DFT results

a hydrogen-like model (on r²SCAN's band mass) predicts that Mg at the Sc position in orthorhombic Sc2Se3 (Fddd) (remark: a hydrogen-like estimate) has an ionization energy of the deepest defect level, measured from the nearer band edge of 0.01 eV and a Mg acceptor binding energy measured from the VBM of 0.01 eV.

r2SCAN meta-GGA gives ScMo2O6 (P42/mnm) (no spin) a V/N of 11.3 Å^3/atom.

r2SCAN meta-GGA predicts that Mg3Ag6Ga (P21/m) has a bulk modulus B of 80 GPa.

DFT (PBEsol) predicts that orthorhombic Pt3Si (Pnma) has a heat of formation of -0.54 eV/atom. Experiment gives Pt3Si (phase not stated) a formation enthalpy of -211 kJ/mol (298 K).

G0W0 from r²SCAN gives orthorhombic SiTe2 (Fdd2) a theoretical electronic energy gap Eg in the G0W0 approximation of 2.14 eV.

the study of a defect (r²SCAN+rVV10, against HSE06's band edges, with one trapped carrier's self-interaction removed) predicts that Be at the Al position in defect chalcopyrite Al2HgTe4 has an energy of formation of the defect with the Fermi energy at the gap centre, in the growth limit that favours it of 0.25 eV.

RPBE predicts that the (01-12) surface of Co4GaGe3 (R3) has a surface formation energy of 1.19 J/m².

DD-RSH-CAM with spin-orbit coupling predicts that MgZn3Te4 (I-42m) has a theoretical band-gap energy of 2.70 eV. Experiment gives MgZn3Te4 (alloy, F-43m) a band gap of 2.4 eV (UV-vis-NIR transmittance).

r²SCAN+rVV10 gives orthorhombic ordered MgSn0.5Ge0.5N2 (Pmn2_1) a V/N of 12.7 Å^3/atom.

r²SCANh predicts that monoclinic Au8PdS16Sc7 (C2/m) has a V/N of 22.4 Å^3/atom.

G0W0 from r²SCAN gives Bi2TeO6 (Cmce) a theoretical electronic energy gap Eg in the G0W0 approximation of 3.21 eV.

r2SCAN meta-GGA gives orthorhombic Ag4La2Pd3 (Cmcm) (spin-restricted) a V/N of 20.0 Å^3/atom.